DFT results

PBEsol run on Rb3NaAu2Sb2 [Pm] finished: bulk modulus = 18 GPa
LDA run on Ca3CoO [Pm-3m], spins parallel (remark: doubtful) finished: volume = 19.2 Å³/atom
r²SCAN run on Ba2Au3Pb4As [P-4m2] finished: volume = 29.1 Å³/atom
HSE06 run on CrAu3 [I4/mmm] finished: density of states within about 0.4 eV of the Fermi level = 0.205 states/eV per atom, largest spin moment on one atom = 4.101 μB
r²SCAN run on LaCuAg3Si2 [Amm2], +1.5% biaxial strain in the (001) plane finished: density of states within about 0.2 eV of the Fermi level = 0.333 states/eV per atom, mean in-plane stress, positive in tension = 1.628 GPa
PET-OMat-S (machine-learned potential) run on Nb4Fe4Ru4Al3Ga [P-43m] (remark: without LO-TO splitting) finished: highest zone-center phonon = 360 cm-1
WC run on CuFeO2 [P63/mmc], spins parallel finished: volume = 9.7 Å³/atom [observed: CuFeO2 (R-3m): volume 11.41 Å³/atom (diffraction)]
PET-MAD-S 1.6 (machine-learned potential) run on HfZrAg [P4/nmm] finished: shear modulus (Hill average) = 44.30 GPa, Young's modulus (Hill average) = 115.9 GPa, elastic constant C11 = 143.6 GPa, elastic constant C12 = 61.94 GPa, elastic constant C13 = 91.50 GPa, elastic constant C33 = 135.8 GPa
SevenNet-0 (machine-learned potential) run on V3Cr5 [P4/mmm] (remark: without LO-TO splitting) finished: highest zone-center phonon = 283 cm-1
HSE06 run on MgMoO4 [C2/c] finished: calculated band gap = 4.15 eV [observed: MgMoO4 (C2/m): band gap 4.97 eV (single crystal, optical absorption edge)]
r²SCAN run on Ca2Co3Cd [R-3m], spins parallel finished: volume = 18.0 Å³/atom
MACE-MPA-0 (machine-learned potential) run on Cr4Mn3Ru [Pmmm] finished: volume = 12.2 Å³/atom
MACE-MPA-0 (machine-learned potential) run on NaP3O4Br2 [Amm2] (remark: without LO-TO splitting) finished: highest zone-center phonon = 582 cm-1
PET-OMat-S (machine-learned potential) run on FePd6Co [P4/mmm] finished: volume = 14.6 Å³/atom
DD-PBE0 run on ScInTa2O8 [P2] finished: calculated band gap = 5.52 eV
PBEsol run on UV2 [Fd-3m] (remark: without LO-TO splitting) finished: highest zone-center phonon = 347 cm-1
HSE06 run on NiPtAg4Cu10 [Pm], +3% uniaxial strain along [001], other dimensions held finished: density of states within about 0.4 eV of the Fermi level = 0.266 states/eV per atom
rev-vdW-DF2 run on CdI2-type MgI2 (remark: without LO-TO splitting) finished: highest zone-center phonon = 259 cm-1
r²SCAN run on Ta2TiSi2C5 [P3m1], P3m1 order with 30% unlike pairs finished: formation energy = -0.15 eV/atom
PBEsol run on NaMnO2 [P2/c], -0.75% uniaxial strain along [001] finished: volume = 10.6 Å³/atom [observed: unstrained NaMnO2 (C2/m): volume 10.70 Å³/atom (diffraction)]
MACE-MPA-0 (machine-learned potential) run on Cr3Si-type V3Ni, +1.2% biaxial strain in the (001) plane finished: volume = 12.8 Å³/atom
PET-MAD-S 1.6 (machine-learned potential) run on Ti2WC2 [P4/mbm] finished: formation energy = -0.47 eV/atom
MS1 run on NiAs-type ScTe [P63/mmc], -1.6% uniaxial strain along [11-20] finished: calculated band gap = 0.00 eV
r²SCAN run on Ga2Al5P7 [R3m], -1% uniaxial strain along [11-20] finished: volume = 20.3 Å³/atom
r²SCAN run on K2Sn2O5 [C2/m] finished: mean distance from the Sn site to its 5 nearest neighbours = 2.033 Å
r2SCAN+rVV10 run on Ca3W2O7 [I4/mmm] (remark: doubtful: it includes the strain energy of another functional's geometry) finished: formation energy = -2.64 eV/atom
HSE06 run on Zr2Pd2InP [I-42d], +2.25% biaxial strain in the (100) plane, other dimensions held finished: onset of strong absorption (10 per μm) = 1.368 eV, reflectance at 589 nm = 50.65 %, refractive index at 589 nm = 4.854, extinction coefficient at 589 nm = 2.252, refractive index at 193 nm = 1.905, extinction coefficient at 193 nm = 2.476
HSE06 run on LaCoAs2 [P4/nmm] finished: magnetic moment = 0.16 μB/atom
r2SCAN+D3(BJ) run on Zr2SnS6 [P-3m1] finished: hole mass (harmonic mean over directions) = 0.852 m_e
PET-OMat-S (machine-learned potential) run on YSc2InN4 [Cm] finished: formation energy = -1.33 eV/atom
LAK run on FeCu2Ga [Fm-3m], at 6 GPa finished: density of states within about 0.2 eV of the Fermi level = 0.583 states/eV per atom, mean Fermi velocity = 4.561 10⁵ m/s, spin polarisation near the Fermi level = -60.37 %, largest spin moment on one atom = 3.207 μB
r2SCAN+D3(BJ) run on Cd2InSbO6 [R3] finished: calculated smallest direct gap = 1.401 eV